First-principles data

compound	space group	case	observed	theory	remark	result
antifluorite Mg2Si	-	+1.5% [001] uniaxial strain	unstrained Mg2Si (Fm-3m): volume = 21.34 Å³/atom (diffraction)	PW91	-	volume 22 Å³ per atom
L12 ScAl3	Pm-3m	-	-	revPBE	-	density of states within about 0.2 eV of the Fermi level 0.312 states/eV per atom
B2 NiAl	Pm-3m	-	bulk modulus = 158 GPa	GGA-PBEsol	-	bulk modulus 173 GPa
WC-type ZrTe	-	+2.4% [0001] uniaxial strain	-	r²SCAN	doubtful	density of states within about 0.2 eV of the Fermi level 0.131 states/eV per atom
NiAs-type SnCu	P63/mmc	-	-	DFT-LDA	-	density of states within about 0.2 eV of the Fermi level 0.320 states/eV per atom; mean Fermi velocity 11.68 10⁵ m/s
TiTaSi2	P4/mmm	on the lattice of TiTaAl2	-	GGA-PBEsol	-	resistivity times mean free path, ρλ (along c) 8.939 10⁻¹⁶ Ω m²
beta-MgPd3	Pm-3m	-	-	GGA-PBEsol	-	volume 15 Å³ per atom
γ-CuI	F-43m	-	C11 = 45.1 GPa (sphalerite), C12 = 30.7 GPa (sphalerite), C44 = 18.2 GPa (sphalerite)	GGA-PBEsol	-	shear modulus (Hill average) 16.57 GPa; Young's modulus (Hill average) 44.70 GPa; elastic constant C11 61.93 GPa; elastic constant C12 42.86 GPa; elastic constant C44 23.99 GPa; highest zone-centre vibration of the computed cell 155.6 cm⁻¹
tetragonal Ti2RuCu	P4mm	-	-	GGA-PBEsol	-	resistivity times mean free path, ρλ (in the basal plane) 10.45 10⁻¹⁶ Ω m²; resistivity times mean free path, ρλ (along c) 8.627 10⁻¹⁶ Ω m²; Poisson's ratio (Hill average) 0.315; longitudinal speed of sound in a polycrystal 5.880 km/s; transverse speed of sound in a polycrystal 3.058 km/s; elastic Debye temperature 422.0 K
delafossite CuAlO2	R-3m	(0001)-plane biaxial strain: -0.5%	unstrained CuAlO2 (delafossite, R-3m): thermal conductivity = 3.5 W/(m K) (298 K)	GGA-PBEsol	doubtful	lattice thermal conductivity along the c axis at 300 K 75.97 W/(m K)
tetragonal CsO2	I4/mmm	(110)-plane biaxial strain: +3%	unstrained CsO2 (CaC2 type, I4/mmm): a = 6.29 Å (larger face-centred tetragonal cell); unstrained CsO2 (tetragonal, I4/mmm): density = 3.8 g/cm³ (X-ray density, powder X-ray diffraction)	r²SCAN	-	lattice constant a 4.417 Å; lattice constant c 7.458 Å; density 3.767 g/cm³; mean distance to the nearest neighbour 1.908 Å; shortest distance from O to its first shell of neighbours 1.331 Å; longest distance from O to its first shell of neighbours 1.331 Å
Pt	Fm-3m	+1.5% uniaxial strain along [110]	unstrained Pt (Fm-3m): volume = 15.08 Å³/atom (diffraction)	MEAM (force field)	-	volume 15 Å³ per atom
hexagonal PdS	P63/mmc	-	PdS (tetragonal PdS, P42/m): highest zone-centre phonon = 400.1 cm⁻¹ (ceramic, 10 K, Raman scattering)	PET-OMat-S (machine-learned potential)	without LO-TO splitting	top optical phonon 207 cm⁻¹
Hf2TiCN2	P-3m1	-	-	PET-OMat-S (machine-learned potential)	-	lowest optical phonon at the zone centre (negative if imaginary) 112.6 cm⁻¹
trigonal GaB2P3	P3m1	-	-	PET-OMAD-S (machine-learned potential)	-	bulk modulus 123 GPa
tetragonal SrSi2	-	-	volume = 22.63 Å³/atom (diffraction)	GGA-PBE	-	volume 23 Å³ per atom